First-principles data

Within r2SCAN+rVV10, tetragonal CuAlGeS4 (space group I-4, #82) is found to have a mean atomic volume of 19.7 Å³ per atom.
Within DFT (r2SCAN), hexagonal HfPtAl (space group P-62c, #190) is found to have a mean atomic volume of 17.3 Å³ per atom.
Within r2SCAN+rVV10, monoclinic zirconium trisulfide (space group P21/m, #11) is found to have a mean atomic volume of 20.9 Å³ per atom.
rhombohedral Ra3Y4O9 (space group R32, #155) was studied in r2SCAN+rVV10, where its mean atomic volume equals 17.3 Å³ per atom.
Within DFT (r2SCAN), Nb3WMo (space group C2/m) is found to have a mean atomic volume of 17.0 Å³ per atom.
scheelite SrWO4 (space group I41/a) was studied in hybrid DFT (HSE06), where its mean atomic volume equals 14.8 Å³ per atom.
monoclinic Co4Al5Si (space group C2/m, #12) was studied in DFT (r2SCAN), where its mean atomic volume equals 13.0 Å³ per atom.
Within DFT (r2SCAN), orthorhombic BaSrAl4O8 (space group Imm2, #44) is found to have a mean atomic volume of 13.8 Å³ per atom.
monoclinic lithium ruthenate (space group C2/m, #12) was studied in DFT (r2SCAN), where its mean atomic volume equals 8.7 Å³ per atom.
Within r2SCAN+U, A-site-ordered perovskite YCu3Mn4O12 is found to have a mean atomic volume of 9.6 Å³ per atom. Experimentally, it has a volume of 9.63 Å³/atom (diffraction).
Within HSEsol, SrAg3F6 (space group Cmmm) is found to have a mean atomic volume of 16.7 Å³ per atom.
Within DFT (r2SCAN), trigonal ScTi2N3 (space group P-3m1, #164) is found to have a mean atomic volume of 10.0 Å³ per atom.